* Au2Hf (I4/mmm): rev-vdW-DF2 mean atomic volume 18 Å³/atom
* 1T-stannic selenide (P-3m1): r²SCAN binding energy per atom relative to free atoms 3.20 eV per atom; vs measured: cohesive energy = 3.03 eV per atom (heats of formation)
* rhodium monogermanide (RhGe) (Pnma): revPBE+D3 mean atomic volume 15 Å³/atom; vs measured: volume = 15.01 Å³/atom (diffraction)
* ytterbium dititanate (Yb2Ti2O7) (Fd-3m): RPBE B_0 158 GPa; vs measured: bulk modulus = 219 GPa (high-pressure X-ray diffraction)
* Magnéli phase tetratitanium heptaoxide: GGA-PBEsol lattice parameter a 5.559 angstrom, lattice parameter b 6.863 angstrom, c lattice constant 7.096 angstrom, interaxial angle alpha 64.12 deg, ∠(a, c) 71.15 deg, unit cell angle ∠(a, b) 75.18 deg; vs measured: a = 5.593 Å (X-ray diffraction, on the paper's own axes)
* Magnéli phase V5O9 (P-1): revPBE total magnetic moment per atom 0.5 μB per atom
* tetragonal strontium molybdate(VI): PBE0 mean atomic volume 15 Å³/atom; vs measured: volume = 14.55 Å³/atom (diffraction)
* Ga3Nd3Ge2O10S3 (P-62c): GGA-PBE E_f -2.1 eV per atom
* calcite-type iron(III) borate: r2SCAN+rVV10 (remark: the highest of several in any direction; with HSE06's ε∞) long-wavelength LO phonon frequency ω_LO 1392 cm^-1
* Mo10Ag6O33 (P-1): PBE+D3 mean atomic volume 14 Å³/atom; vs measured: volume = 13.71 Å³/atom (diffraction)
* BaKB5O9 (P2_1/c): PBE+D3 theoretical smallest direct band-gap energy E_g,dir 5.23 eV
* zinc gallium oxide spinel: r2SCAN, at 300 K with vibrations mean atomic volume 10 Å³/atom
* Co2Al5 (P63/mmc): vdW-DF2 lattice parameter a 7.782 angstrom, c lattice constant 7.693 angstrom; vs measured: a = 7.68, c = 7.61 Å (D8_11 type)
* cubic dysprosium sesquioxide: r2SCAN0 mean atomic volume 15 Å³/atom; vs measured: volume = 15.01 Å³/atom (diffraction)
* α-gallium(III) fluoride: BEEF-vdW, with its ensemble's spread E_f -2.7 eV per atom; vs measured: formation enthalpy = -1175 kJ/mol
* inverse Heusler GaCoFe2: AM05 spin magnetic moment of Fe 2.54 μ_B, spin magnetic moment of Co 1.04 μ_B